DFT results

- trigonal YTlGeI6 in P312: r²SCAN+SOC theoretical Eg (direct) 2.741 eV
- MnAlIn in Imma: HSE06 (remark: not the ground state) net magnetic moment μ 1.2 μB per atom
- monoclinic MgAu2F8 in C2/m, biaxially strained by -4.5% in the (001) plane, cell otherwise fixed: optB88-vdW theoretical Eg (direct) 1.827 eV
- tetragonal Y3Ru2In in P4/mmm, (110) biaxial strain, ε = -1%: HSE06 density of electronic states g(E) within roughly 0.2 eV on either side of the Fermi level 0.406 states/eV per atom, strain energy 1.879 meV/atom, average in-plane stress (tensile positive) -1.524 GPa
- orthorhombic Y3SbSe2 in Immm: HSEsol theoretical electronic band gap 0.0 eV
- rhombohedral Ga5As2Sb3 in R-3m: HSE12 density of electronic states g(E) within roughly 0.2 eV on either side of the Fermi level 0.355 states/eV per atom
- Ca4SbTe2Cl in I4/mmm: PBEsol mean atomic volume 30 Å³/atom
- monoclinic Mg2C3 in C2/m, under uniaxial strain of +3.6% in the [001] direction: HSE06 length of lattice vector a 4.729 Å, unit-cell edge length b 4.639 Å, c-axis length 5.189 Å, crystallographic density Dx 2.568 g/cm^3, average nearest-neighbor distance 1.693 Å, shortest bond length from C to its first coordination sphere 1.321 Å; vs measured: Mg2C3 (C2/m): a = 4.831, b = 4.7 Å (synchrotron powder X-ray diffraction, on the paper's own axes); unstrained Mg2C3 (β, monoclinic, C2/m): density 2.58 g/cm³
- tetragonal TiAl2Si in I4/mmm: PBEsol density of electronic states g(E) within roughly 0.2 eV on either side of the Fermi level 0.460 states/eV per atom, ⟨vF⟩ 3.750 10⁵ m/s, GH 90.26 GPa, VRH-averaged elastic modulus E 217.7 GPa, elastic stiffness coefficient c11 229.0 GPa, elastic stiffness coefficient c12 110.7 GPa
- cubic TaRuSb in F-43m: LAK mean atomic volume 20 Å³/atom
- tetragonal CsCl2 in I4/mmm, under uniaxial strain of -0.5% in the [100] direction: HSE06 theoretical electronic band gap 3.4 eV
- δ-WN in P-6m2, +1.5% shear strain between [0001] and [1-100]: r2SCAN density of electronic states g(E) within roughly 0.2 eV on either side of the Fermi level 0.494 states/eV per atom, ⟨vF⟩ 7.323 10⁵ m/s, strain energy 0.862 meV/atom, tangential stress 1.846 GPa
- monoclinic MgZnHgO3 in P2/m, under uniaxial strain of -2% in the [001] direction: PBEsol (remark: doubtful) εs 15
- orthorhombic CaPtPb2O6 in Cmmm, under uniaxial strain of +3% in the [100] direction: MACE-MPA-0 (machine-learned potential) strain energy 5.805 meV/atom, σ_uniaxial (tensile > 0) 4.204 GPa
- C in R-3m, +3.6% uniaxial strain along [0001]: rVV10 mean atomic volume 9 Å³/atom; vs measured: unstrained C (Fd-3m): volume 5.67 Å³/atom (diffraction)
- monoclinic MgCdSeS in Pc: r2SCAN crystallographic density Dx 4.130 g/cm^3, average nearest-neighbor distance 2.515 Å, length of lattice vector a 3.987 Å, unit-cell edge length b 7.590 Å, c-axis length 7.261 Å, interaxial angle β in the conventional cell 115.0 °
- monoclinic TeS2 in C2, under +4.5% shear between [001] and [010]: HSE06+D3 min. optical phonon freq. at Γ (imag. as negative) 107.7 cm⁻¹
- CaYAgZn in F-43m: r2SCAN room-temperature resistivity 21 μΩ-cm
- cubic Li2MgGa in Fm-3m: vdW-DF-cx ΔEf -0.2 eV/atom
- Hf2N2AtBr in C2/c: optB86b-vdW harmonic average of the effective mass of holes over crystal directions 0.433 m0
- ZrTiVSi6 in Cm: PET-OMAD-S (machine-learned potential) (remark: doubtful: it relaxed to a cell whose proportions differ from the given one's by over 8%) min. optical phonon freq. at Γ (imag. as negative) 89.99 cm⁻¹
- tetragonal LaBiO2I2 in P4mm: PET-OMAD-S (machine-learned potential) bulk modulus B0 24 GPa
- BaPbO3 in I4/mcm, on the lattice of BaZrO3: r2SCAN maximum zone-centre vibrational frequency of the computational cell 706.6 cm⁻¹
- ScGaN2 in P4/nmm: r2SCAN theoretical Eg (direct) 0.834 eV
- triclinic SrCuAgGeS3Se in P1, at 8 gigapascals: HSE06 (remark: doubtful: this method may have relaxed the cell to another structure than the given one) min. optical phonon freq. at Γ (imag. as negative) 22.59 cm⁻¹
- monoclinic BaAu2Sb2 in P21/m: HSE06 ΔEf -0.7 eV/atom
- monoclinic Mg2Cd4SeSTe4 in C2: MS1 ΔEf -0.6 eV/atom
- orthorhombic Ba2Pt2SnSbGe4 in Amm2: optB86b-vdW density of electronic states g(E) within roughly 0.2 eV on either side of the Fermi level 0.361 states/eV per atom
- tetragonal Ag2CdSiSe4 in I-42m: PBEsol theoretical Eg (direct) 0.327 eV
- tetragonal NaGaS2 in I4/mcm: PBEsol mean atomic volume 21 Å³/atom
- orthorhombic SnZn3SSe3 in Pmm2: vdW-DF3-opt2 mean atomic volume 25 Å³/atom
- monoclinic Cu2SnO2 in C2/c: WC electron band mass 0.34 m0